First-principles data

Formula & Space group & measured & Method & Remark & Result \\
\hline
CaGe2 & P-3m1 & - & DFT-PBEsol & - & arithmetic mean of the Voigt and Reuss shear moduli 28.78 GPa; E_Hill 73.31 GPa; energy relative to the R-3m phase 11.72 meV/atom; Voigt-Reuss-Hill Poisson ratio ν_VRH 0.274; longitudinal acoustic velocity (polycrystalline average) 4.498 km/s; transverse sound velocity vt of the polycrystalline aggregate 2.511 km/s \\
Cl6Cs2Re & #225 & - & DFT-r2SCAN & - & arithmetic mean of the Voigt and Reuss shear moduli 7.23 GPa; E_Hill 18.35 GPa; C11 20.93 GPa; C12 9.44 GPa; C44 8.43 GPa; largest atomic spin magnetic moment 2.485 Bohr magnetons \\
tetragonal BiOBr & P4/nmm & - & PBE+D3(BJ) & - & arithmetic mean of the Voigt and Reuss shear moduli 25.16 GPa; E_Hill 62.08 GPa; C11 116.9 GPa; C12 57.58 GPa; C13 22.91 GPa \\
Sc2AlN3 & I4/mmm & - & PET-OMat-S (machine-learned potential) & - & arithmetic mean of the Voigt and Reuss shear moduli 153.2 GPa; E_Hill 365.3 GPa; C11 410.4 GPa; C12 52.24 GPa; C13 123.0 GPa; C33 365.1 GPa \\
ordered InP0.4Sb0.6 & #160 & - & PET-MAD-S 1.6+D3(BJ) (machine-learned potential) & - & arithmetic mean of the Voigt and Reuss shear moduli 23.03 GPa; E_Hill 60.12 GPa; C11 84.92 GPa; C12 35.38 GPa; C13 31.32 GPa; C33 97.91 GPa \\
zinc blende AsGa & #216 & shear modulus = 46.6 GPa, Young's modulus = 116 GPa, C11 = 119 GPa (300 K), C44 = 59.4 GPa (zinc blende, 300 K), Poisson's ratio = 0.24, Knoop hardness = 7.35 GPa (Knoop microindentation) & DFT-PBE & - & arithmetic mean of the Voigt and Reuss shear moduli 38.78 GPa; E_Hill 94.77 GPa; C11 93.64 GPa; C44 48.66 GPa; Voigt-Reuss-Hill Poisson ratio ν_VRH 0.222; empirically predicted hardness HV 5.856 GPa \\
ordered Cd0.5Hg0.5Te & #156 & - & PW91 & - & arithmetic mean of the Voigt and Reuss shear moduli 10.61 GPa; E_Hill 29.01 GPa; C11 53.22 GPa; C12 31.09 GPa; C13 25.11 GPa; C33 59.49 GPa \\
MoO9W2 & #65 & - & DFT-PBE & - & arithmetic mean of the Voigt and Reuss shear moduli 109.1 GPa; E_Hill 269.9 GPa; Voigt-Reuss-Hill Poisson ratio ν_VRH 0.237; longitudinal acoustic velocity (polycrystalline average) 7.600 km/s; transverse sound velocity vt of the polycrystalline aggregate 4.462 km/s \\
GeSi3Sn3 & #8 & - & PET-OMAD-S (machine-learned potential) & - & arithmetic mean of the Voigt and Reuss shear moduli 26.70 GPa; E_Hill 69.54 GPa; Voigt-Reuss-Hill Poisson ratio ν_VRH 0.302; empirically predicted hardness HV 4.032 GPa; longitudinal acoustic velocity (polycrystalline average) 4.484 km/s; transverse sound velocity vt of the polycrystalline aggregate 2.388 km/s \\
As3Ga2In4Sb3 & #8 & - & PET-OMAD-S (machine-learned potential) & - & arithmetic mean of the Voigt and Reuss shear moduli 23.33 GPa; E_Hill 60.38 GPa; Voigt-Reuss-Hill Poisson ratio ν_VRH 0.294; empirically predicted hardness HV 3.523 GPa; longitudinal acoustic velocity (polycrystalline average) 3.777 km/s; transverse sound velocity vt of the polycrystalline aggregate 2.039 km/s \\
ordered AlSe0.5S0.5 & #160 & - & PET-OMat-S+D3(BJ) (machine-learned potential) & - & arithmetic mean of the Voigt and Reuss shear moduli 20.15 GPa; E_Hill 49.98 GPa; C11 100.3 GPa; C12 28.88 GPa; C13 8.91 GPa; C33 36.59 GPa \\
wurtzite BP & - & BP (F-43m): shear modulus = 136 GPa, Young's modulus = 324 GPa & GFN1-xTB (tight binding) & - & arithmetic mean of the Voigt and Reuss shear moduli 137.1 GPa; E_Hill 321.0 GPa; C11 360.9 GPa; C12 76.57 GPa; C13 43.21 GPa; C33 417.7 GPa \\
Ni3RuSi2 & #164 & - & SevenNet-0 (machine-learned potential) & - & arithmetic mean of the Voigt and Reuss shear moduli 24.69 GPa; E_Hill 71.37 GPa; C11 280.5 GPa; C12 232.7 GPa; C13 163.2 GPa; C33 281.9 GPa \\
NbSi4Zr & #38 & - & PET-MAD-S 1.6 (machine-learned potential) & - & arithmetic mean of the Voigt and Reuss shear moduli 86.22 GPa; E_Hill 214.7 GPa \\
Cu3Mn & #221 & - & MACE-MPA-0 (machine-learned potential) & not the ground state & arithmetic mean of the Voigt and Reuss shear moduli 45.00 GPa; E_Hill 120.5 GPa; C11 148.8 GPa; C12 113.2 GPa; C44 82.06 GPa; Voigt-Reuss-Hill Poisson ratio ν_VRH 0.339 \\
Au2BiIn3 & #160 & - & PET-OMAD-S (machine-learned potential) & - & arithmetic mean of the Voigt and Reuss shear moduli 11.43 GPa; E_Hill 32.41 GPa; C11 79.75 GPa; C12 57.89 GPa; C13 58.30 GPa; C33 79.83 GPa \\